First-principles data

| compound | space group | system | expt. | method | remark | result |
|---|---|---|---|---|---|---|
| orthorhombic Pb4CdS5 | Immm | - | - | AK13 | - | hole effective mass (harmonic mean over directions) 0.339 m0 |
| trigonal AlHgSBr | P3m1 | - | - | DFT (LDA) | - | calculated minimum direct band gap 1.847 eV |
| hexagonal AlScCO | P63mc | - | AlScCO (R-3m): volume 11.55 Å³/atom (293 K, diffraction) | DFT-PBEsol | - | V/N 11.5 Å3/atom |
| trigonal PtZr3S4Se4 | P3m1 | - | - | revTPSS | doubtful: it includes the strain energy of another functional's geometry | E_f -1.12 eV per atom |
| SiGeO4 | Cc | - | - | r2SCAN0 | - | calculated energy gap 7.82 eV |
| trigonal AlHgRbF6 | P312 | - | - | DFT-HSE06 | - | calculated energy gap 5.27 eV |
| trigonal Nb3Ta2CN4 | P3m1 | - | - | DFT-r2SCAN | - | calculated energy gap 0.00 eV |
| NbW2Mo | F-43m | - | - | DFT-PBEsol | - | average vF 7.633 10⁵ m/s; modulus of rigidity (Hill average) 123.6 GPa; modulus of elasticity (Hill average) 322.8 GPa; second-order elastic constant C11 483.1 GPa; second-order elastic constant C12 174.1 GPa; second-order elastic constant C44 106.4 GPa |
| Cs2PbSe2O8 | R-3m | - | - | EV93 | - | average high-frequency dielectric constant 3.081; zero-frequency electronic refractive index (directional average) 1.755; signed birefringence (nε − nω) -0.073 |
| tetragonal CuPt | P4/nmm | - | - | DFT-PBEsol | - | calculated energy gap 0.00 eV |
| hexagonal PtTiGe | P63/mmc | - | - | DFT-r2SCAN | - | E_f -0.76 eV per atom |
| monoclinic SnBr2 | C2/m | 2 GPa | - | r2SCAN+rVV10 | - | maximum first-shell bond length around tin 2.999 Å; ΔV/V -7.093 % |
| antiperovskite Sc3InN | Pm-3m | - | - | DFT-HSE06 | - | E_f -1.23 eV per atom |
| FrAuSe | Cmcm | - | - | DFT-PBEsol | doubtful | average high-frequency dielectric constant 5.337; zero-frequency electronic refractive index (directional average) 2.310 |
| AgGaSnO4 | I-4 | on the lattice of AgScSnO4 | - | DD-RSH-CAM+SOC | - | calculated minimum direct band gap 4.251 eV |
| cubic CaBr2 | Fm-3m | - | CaBr2 (Pnnm): volume 32.74 Å³/atom (diffraction) | DFT-PBEsol | - | V/N 29.1 Å3/atom |
| rhombohedral Na2SiSeO6 | R3 | - | - | DFT-r2SCAN | - | V/N 10.5 Å3/atom |
| tetragonal Cu2AgPSe4 | I-42m | - | - | vdW-DF-cx | - | E_f 0.01 eV per atom |
| rhombohedral Zn3Ir2 | R-3m | - | - | DFT-PBEsol | without LO-TO splitting | highest-frequency Γ mode without LO–TO splitting 224 cm^-1 |
| tetragonal CaCu2GeSe4 | I-42m | - | - | DFT-r2SCAN | - | calculated energy gap 0.98 eV |
| trigonal Al3Ga3P2Sb4 | P3m1 | uniaxial strain ∥ [11-20]: +0.75% | - | PBEsol+D3 | - | calculated energy gap 0.00 eV |
| monoclinic ordered Bi2Te0.75S2.25 | Pm | - | - | HSE06+D3(BJ) | doubtful: the cell and its end members may not have kept one structure | energy of mixing ΔE_mix (reference states: Bi2S3 and Bi2Te3, both in space group Pnma) 21.22 meV atom⁻¹ |
| rhombohedral IrMo3Zr2 | R-3m | [11-20]–[1-100] shear strain: +4.5% | - | HISS | - | density of electronic states g(E) within roughly 0.2 eV on either side of the Fermi level 0.572 states/eV per atom; strain energy 7.029 meV atom⁻¹; shearing stress (τ) 2.836 GPa |
| tetragonal CaRbCsCl4 | I4mm | - | - | PET-OMat-S (machine-learned potential) | - | compression modulus 18 GPa |
| orthorhombic MgSiO3 | Ibam | [001]–[010] shear strain: +1.12% | unstrained MgSiO3 (enstatite, Pbca): band gap 8.8 eV (300 K, normal-incidence specular reflectance) | evGW0@r2SCAN | - | calculated minimum direct band gap 8.060 eV |
| CsK2LiCl4 | Cmmm | - | - | DFT-HSE06 | - | calculated energy gap 6.10 eV |
| tetragonal Cu4PtIrMg2 | I4/mmm | - | - | DFT-r2SCAN | - | mass density 10.67 g/cm³; nearest-neighbor distance averaged over all atoms 2.657 Å; unit-cell parameter a 5.314 Å; lattice constant c 7.603 Å; average of the 12 shortest interatomic distances from the Ir site 2.667 Å |
| orthorhombic AlGa3NAs3 | Pmm2 | - | - | SCAN | doubtful: it includes the strain energy of another functional's geometry | E_f -0.36 eV per atom |
| CuInPd | P21/m | - | - | MACE-MPA-0 (machine-learned potential) | - | minimum optical phonon frequency ω_min at the Γ point (imaginary modes negative) 73.90 cm^-1 |
| monoclinic HfIn2Br2I4 | C2/m | - | - | DFT-r2SCAN | - | hole effective mass (harmonic mean over directions) 0.759 m0 |
| monoclinic CdZnMg2Te4 | Pm | - | - | DFT-r2SCAN | - | shortest bond length from Cd to its first coordination sphere 2.822 Å; maximum first-shell bond length around cadmium 2.841 Å |
| NiAs-type BaO | - | uniaxial strain ∥ [1-100]: +1.2% | unstrained BaO (Fm-3m): highest zone-centre phonon 146 cm⁻¹ (infrared TO mode) | WC | without LO-TO splitting | highest-frequency Γ mode without LO–TO splitting 427 cm^-1 |